PET-MAD-S 1.6 (machine-learned potential) predicts that SnZrO3 in Pm-3m (at 5 GPa) has a volume of 13.9 Å³/atom.

DFT (PBE) gives hexagonal Mn$_{4}$Bi$_{3}$As in P$\bar{6}$m2 (cell parameters taken from Mn$_{4}$Sb$_{3}$As) a density of states at the Fermi level of 0.602 states/eV per atom, a spin polarisation near the Fermi level of -2.17 % and a largest spin moment on one atom of 3.083 μB.

rev-vdW-DF2 predicts that trigonal ordered KPbP$_{0.5}$Sb$_{0.5}$ in P3m1 has a mean electron mass of 0.34 m_e.

DFT (PBE) predicts that CsGeI2Br in Fmmm has a volume of 40.8 Å³/atom.

r2SCAN meta-GGA gives vacancy-ordered double perovskite cesium tin(IV) iodide a volume of 46.1 Å³/atom. Measurements on it find a volume of 43.67 Å³/atom (293 K, diffraction).

DFT (PBEsol) gives tetragonal vanadium dioxide (VO$_{2}$) in P4$_{2}$/mnm (cell parameters taken from SnO$_{2}$) a mean distance to the nearest neighbour of 2.040 Å and a mean distance from the V site to its 6 nearest neighbours of 2.062 Å.

DFT (PBEsol) gives HfSiW2O10 in Pmm2 (on the lattice of HfGeW2O10) a calculated band gap of 0.00 eV.

DFT (PBE) predicts that B3 aluminum phosphide (-1.5% uniaxial strain parallel to [001]) has a volume of 20.8 Å³/atom.

DFT (PBE) predicts that a 2D form of WSSe (isotropic in-plane strain of +2%) (remark: doubtful) has an electron affinity of 4.40 eV.

DFT-LDA gives Ba2SbVO6 in P4/mmm a net moment of 0.12 μB/atom.

MACE-MPA-0 (machine-learned potential) predicts that monoclinic CuGaAsCl in Cc (-0.75% uniaxial strain parallel to [010]) has an energy relative to the unstrained cell of 0.102 meV/atom and a uniaxial stress, positive in tension of -0.188 GPa.

GW (G₀W₀@PBE) predicts that trigonal magnesium germanium nitride (MgGeN$_{2}$) in P3m1 (at 4 GPa) has a calculated band gap of 1.54 eV. Experimentally, MgGeN2 (Pna21) has a band gap of 4.28 eV (film, optical transmittance).

DFT (PBEsol) predicts that rhombohedral MgCd$_{3}$Zn$_{3}$Se$_{7}$ in R3m ((0001) in-plane biaxial strain of +3%) has a calculated smallest direct gap of 0.773 eV.

LAK gives monoclinic ordered Al$_{0.25}$In$_{0.75}$P$_{0.25}$As$_{0.75}$ in Pm (at 6 GPa) a calculated smallest direct gap of 1.633 eV.

HSE03 gives trigonal ordered In$_{0.5}$Ga$_{0.25}$Al$_{0.25}$Sb in P3m1 ((0001) in-plane biaxial strain of +1.2%) (remark: doubtful: the step to a band edge, which was taken from another method's bands, may not hold here) a calculated band gap of 0.00 eV.

DFT (PBE) predicts that rhombohedral Al$_{2}$CS in R3m ((0001) plane strained biaxially by -3.6%, remaining dimensions unchanged) has a mean distance to the nearest neighbour of 2.009 Å, a shortest distance from S to its first shell of neighbours of 2.283 Å and a longest distance from S to its first shell of neighbours of 2.570 Å.

DFT (PBE) predicts that hexagonal magnesium sulfide (MgS) in P6$_{3}$mc has a volume of 23.1 Å³/atom. In the lab, MgS (Fm-3m) shows a volume of 17.61 Å³/atom (diffraction).

PBE+D3(BJ) predicts that trigonal ordered AgGaSe$_{1.5}$Te$_{0.5}$ in P3m1 has a volume of 27.3 Å³/atom.

rigid-ion Morse (force field) gives Co2SiO4 in Fd-3m a volume of 9.7 Å³/atom. Measurements on Co2SiO4 (Pnma) find a volume of 10.51 Å³/atom (2 K, diffraction).

r2SCAN meta-GGA predicts that orthorhombic ordered Mg$_{0.25}$Zn$_{0.25}$Cd$_{0.5}$O in Cmc2$_{1}$ ((010) in-plane biaxial strain of -1.2%) has a volume of 13.8 Å³/atom.

SevenNet-0 (machine-learned potential) predicts that rhombohedral ordered ZnS$_{0.5}$Se$_{0.5}$ in R3m (+0.8% uniaxial strain parallel to [0001]) has a volume of 22.0 Å³/atom.

rSCAN gives tetragonal Li$_{3}$In in I4/mmm a density of states within about 0.2 eV of the Fermi level of 0.349 states/eV per atom and a mean Fermi velocity of 7.802 10⁵ m/s.

r2SCAN meta-GGA predicts that orthorhombic Cs$_{2}$CoSiO$_{4}$ in Cmc2$_{1}$ has a largest spin moment on one atom of 2.610 μB.

DFT-LDA gives wurtzite CdTe in P63mc (-1% uniaxial strain along [1-100]) a calculated smallest direct gap of 0.673 eV. Experimentally, CdTe (P63mc) has a band gap of 1.47 eV (film, UV-Vis absorption).